DFT results

According to PBEsol, Co5Ru [C2/m, no. 12] has a largest local spin magnetic moment μ_spin of 1.635 μB. At the r2SCAN+rVV10 level, Ba2O6RuSn [Fm-3m, no. 225] shows a largest local spin magnetic moment μ_spin of 1.527 μB. According to PBEsol, the neutral point defect v_O (site 5 of 8) in Al2O8TaV [Cm, no. 8] (36-atom supercell) (remark: doubtful) has a largest local spin magnetic moment μ_spin of 0.630 μB. At the r2SCAN level, a sheet of Na2ReI6 shows a largest local spin magnetic moment μ_spin of 2.516 μB. At the PW91 level, MnO8Ti3 [P6_3mc, no. 186] shows a largest local spin magnetic moment μ_spin of 2.733 μB. At the PBEsol level, the (11-20) surface of AgCrSeTe [R3m, no. 160] (t_film = 6.5 Å) shows a largest local spin magnetic moment μ_spin of 3.270 μB. At the revPBE level, the (11-20) surface of CuFeOSe [P3m1, no. 156] (t_film = 7.0 Å) (remark: not the ground state) shows a largest local spin magnetic moment μ_spin of 3.458 μB. According to PBE, the (100) surface of BrClTi [P4/nmm, no. 129] (t_film = 4.6 Å) has a largest local spin magnetic moment μ_spin of 1.655 μB. According to PBEsol, calcite-type CCoO3 (remark: not the ground state) has a largest local spin magnetic moment μ_spin of 2.542 μB. At the PBEsol level, a neutral Ge vacancy (site 2 of 2) in Sn3Ge2SiN8 [Pm] (28-atom cell) (remark: doubtful) shows a largest local spin magnetic moment μ_spin of 0.727 μB. At the LDA level, a (100) surface slab of O2V (approx. thickness 11 Å, Se instead of the outermost O) (remark: doubtful) shows a largest local spin magnetic moment μ_spin of 0.755 μB. At the WC level, Mn2O7PV [Cm, no. 8] shows a largest local spin magnetic moment μ_spin of 4.328 μB. According to rSCAN, the point defect Bi_Sn in GeO8SiSn2 [C2/m, no. 12] (1/6 substitution) has a largest local spin magnetic moment μ_spin of 0.167 μB. In experiments on CrGeTe3 (R-3), the ordered moment is 3 μB (layered van der Waals crystal, ferromagnetic, single crystal, for Cr, 10 K, magnetization). At the PBE+D3(BJ) level, CrGeTe3 [R-3, no. 148] shows a largest local spin magnetic moment μ_spin of 2.800 μB. At the vdW-DF-C09 level, the (100) surface of α-CuO6V2 [P-1, no. 2] (t_film = 6.7 Å) (remark: doubtful) shows a largest local spin magnetic moment μ_spin of 0.255 μB. According to PBE, CoCuLi4O4 [P2/m, no. 10] has a largest local spin magnetic moment μ_spin of 0.970 μB.